DFT results

tetragonal ZrFeNi6 in P4/mmm | r2SCAN+rVV10 | volume: 11.7 Å³ per atom
hexagonal Fe3InSn2 in P6/mmm | MACE-MPA-0 (machine-learned potential) (remark: not the ground state) | volume: 18.1 Å³ per atom
monoclinic HfZr2NiSi4 in Pm, biaxial ε_∥ = -1.5%, (010) plane | GGA-PBEsol | volume: 15.9 Å³ per atom
tetragonal MgBeSi2As4 in I-4, biaxial ε_∥ = -3%, (001) plane | HSE | volume: 20.3 Å³ per atom
rhombohedral Pb3CdSe4 in R-3m | PET-OMAD-S (machine-learned potential) | volume: 26.8 Å³ per atom
monoclinic Mo3ReS6Te2 in Cm, 6 GPa | rev-vdW-DF2 | volume: 18.0 Å³ per atom
Ca4CoNi3Ga8 in Cm | r²SCAN | volume: 18.0 Å³ per atom
NbIr in P4/mmm, -2% uniaxial strain along [001] | LDA | volume: 15.3 Å³ per atom [observed: unstrained NbIr (P4/mmm): volume = 15.66 Å³/atom (diffraction)]
rhombohedral NaNCO in R3m | r²SCAN | volume: 13.9 Å³ per atom [observed: volume = 13.93 Å³/atom (diffraction)]
orthorhombic PbSnTe2 in Amm2 | rev-vdW-DF2 | volume: 32.9 Å³ per atom
monoclinic Ga3PAs2 in C2/m, C2/m ordered phase, 56% dissimilar pairs | PET-OMat-S (machine-learned potential) (remark: doubtful) | volume: 18.8 Å³ per atom
trigonal PbSiP2 in P3m1, biaxial ε_∥ = -4.5%, (0001) plane | optB88-vdW | volume: 25.0 Å³ per atom
orthorhombic VW2Si6 in Immm | rev-vdW-DF2 | volume: 13.4 Å³ per atom
Nb2CS2 in R-3m | rev-vdW-DF2 | volume: 15.8 Å³ per atom [observed: volume = 15.76 Å³/atom (diffraction)]
monoclinic BeCu2ZrS4 in C2 | HSE | volume: 18.7 Å³ per atom
orthorhombic BaGa4O7 in Pmn21, biaxial ε_∥ = +0.5%, (001) plane | HSE | volume: 14.9 Å³ per atom